Within MACE-MPA-0 (machine-learned potential), BaHf2O6Pb [No. 25] is found to have a volume of 14.8 A^3/atom.
Within PBE0@PBE, Y2O3 [R-3c] (on the lattice of In2O3) is found to have a calculated Eg (direct) of 7.636 eV. In the lab, unstrained Y2O3 (cubic, Ia-3) shows a band gap of 5.6 eV.
Cd4Se3Te [No. 25] was studied in PET-MAD-S 1.6 (machine-learned potential), where its volume equals 30.4 A^3/atom.
Within PBEsol+U, c-hafnium oxide (at p = 4 GPa) is found to have a calculated electronic band gap of 3.75 eV. Experimentally, HfO2 (phase not stated) at ambient pressure has a band gap of 5.65 eV (300 K).
O9Ta2Zn4 [No. 165] (biaxially strained by -1% in the (0001) plane) was studied in DFT (LDA), where its CBM effective mass equals 0.55 m₀.
Within DFT-PBEsol, fcc cobalt is found to have a polycrystalline transverse sound velocity of 3.557 km/s and an elastic-constant Debye temperature TD of 540.7 K. When Co (Fm-3m) is measured, the Debye temperature is 410 K (cubic). When Co (fcc + hcp) is measured, the transverse speed of sound is 2.98 km/s (polycrystal, cast, mixed 33% fcc and 67% hcp).
K2SnGeCl6 [Pm] was studied in r2SCAN+D3(BJ) (remark: doubtful: it includes the strain energy of another functional's geometry), where its E_form equals -1.60 eV/atom.
AlCr4CuS8 [No. 216] was studied in DFT-PBEsol, where its volume equals 16.9 A^3/atom.
HfOSi [No. 129] was studied in PET-MAD-S 1.6 (machine-learned potential), where its softest optical mode frequency at q = 0 (negative if unstable) equals 111.9 cm^-1.
Within LAK, AuPdSn2 [No. 162] is found to have a calculated electronic band gap of 0.00 eV.
C3Cr2Nb [No. 164] was studied in SevenNet-0 (machine-learned potential), where its bulk modulus B0 equals 306 GPa.
ZnSbBiS [P4/nmm] (at 3 GPa) was studied in DFT-r2SCAN, where its length of lattice vector a equals 4.509 Å, its c equals 9.145 Å, its density ρ equals 7.648 g cm⁻³, its average distance from each atom to its closest neighbor equals 2.733 Å and its ⟨d⟩ from the S site to its 4 NNs equals 2.647 Å.
Within DFT-PBEsol, LaCuTi2O6 [P4/mmm] is found to have a CBM effective mass of 0.57 m₀.
Li3Pb [Fm-3m] was studied in PW91, where its density of states within about 0.2 eV of the Fermi energy equals 0.332 states/eV per atom, its ⟨vF⟩ equals 8.175 10⁵ m/s, its shear modulus (VRH average) equals 16.67 GPa, its Hill Young's modulus EH equals 41.25 GPa, its C11 equals 34.25 GPa and its C12 equals 22.12 GPa.
Within DFT-PBEsol, AgCoRu [No. 44] (in the CoAgCu lattice) is found to have an average distance from each atom to its closest neighbor of 2.518 Å and a ⟨d⟩ from the Ru site to its 12 NNs of 2.631 Å.
Within DFT-PBEsol, AlN4Sc2Y [No. 119] is found to have a volume of 11.5 A^3/atom.
Mg2SnGeO6 [R3] (+1% biaxial strain in the (0001) plane, other dimensions held) was studied in rigid-ion Morse (force field), where its E(ε) − E(0) equals 2.965 meV/atom and its average in-plane stress (tensile positive) equals 4.342 GPa.
tin monoxide (SnO) [No. 64] (optimized starting from the Cmc2_1 phase) was studied in HSE06@PBE, where its calculated electronic band gap equals 2.15 eV. When SnO (P4/nmm) is measured, the band gap is 0.7 eV.
Ge3S3Sb2Te3 [No. 8] (biaxially strained by -1.5% in the (100) plane) was studied in DFT-PBEsol, where its E(ε) − E(0) equals 3.299 meV/atom and its average in-plane stress (tensile positive) equals -1.284 GPa.
Within DFT-PBE, Ge3Si5 [No. 6] (-2.4% [100] uniaxial strain) is found to have a maximum first-shell Ge–neighbour separation r_max of 2.483 Å and an average lateral strain of 0.461 %.
Within PET-OMAD-S (machine-learned potential), AsBrNaY [No. 160] (biaxially strained by -1% in the (0001) plane) is found to have a volume of 26.1 A^3/atom.
Within r2SCAN0, Al3N4Sc [No. 221] (uniaxial strain ∥ [110]: +3%, transverse dimensions constant) is found to have a calculated Eg (direct) of 4.266 eV.
AsNbO4 [No. 33] (+2.4% [001] uniaxial strain) was studied in DFT-PBEsol (remark: doubtful), where its CBM effective mass equals 2.44 m₀.
HfS4Zr [No. 7] was studied in DFT-PBE, where its average first-shell bond length around the S site equals 2.625 Å.